crystal & symmetry & functional & result & measured \\
\hline
dolomite-type SrSn(BO3)2 & R-3 & HSE & ΔE_f -2.50 eV atom⁻¹ & - \\
La4Th & #166 & r2SCAN+rVV10 & V/N 35.0 Å3/atom & - \\
HfIrTe & #216 & rev-vdW-DF2 & ρ 12.56 g/cc; decomposition energy (negative if stable) 399 meV atom⁻¹; DOS at E_F 1.83 per eV per atom & - \\
germanium telluride & #62 & r2SCAN+D4 & V/N 28.7 Å3/atom & GeTe (Fm-3m): volume = 26.81 Å³/atom (diffraction) \\
ZnSb2O3Cl2 & #62 & r2SCAN+rVV10 & net magnetization 0.00 μB per atom & - \\
Y2Al2I & #194 & r²SCAN & ρ(300 K) for 8 nm × 8 nm wire from r2SCAN 33.8 μΩ-cm & - \\
hexagonal K2SiF6 & P63mc & r²SCAN & hydrostatic piezoelectric coefficient d_h 1.8 pC/N; minimum principal piezoelectric strain coefficient for a field along the polar axis -0.7 pC/N; maximum shear piezoelectric coefficient 1.6 pC/N; max. thickness-shear k² 0.1 % & - \\
Ag2GeWO6 & #148 & TASK & excess of the minimum direct energy gap over E_g (DFT, TASK functional) 0.04 eV & - \\
Cu2GaBSe4 & #82 & r²SCAN & ρ 5.63 g/cc; decomposition energy (negative if stable) 36 meV atom⁻¹; atomisation energy per atom 3.74 eV atom⁻¹ & - \\
K8Cr4UO18(NO3)2 & #2 & r²SCAN & static dielectric constant κ 7.0 & - \\
Y2NiPo6 & #38 & r2SCAN+rVV10 & spectral bandwidth of optical hyperbolicity 1.40 eV; metric chroma (C*) 5; CIE L* 78; a* (+ red, − green) -1; CIELAB b* 4; lowest principal plasma energy 0.56 eV & - \\
LiAl(CN2)2 & #60 & r²SCAN & ΔE_f -0.66 eV atom⁻¹ & - \\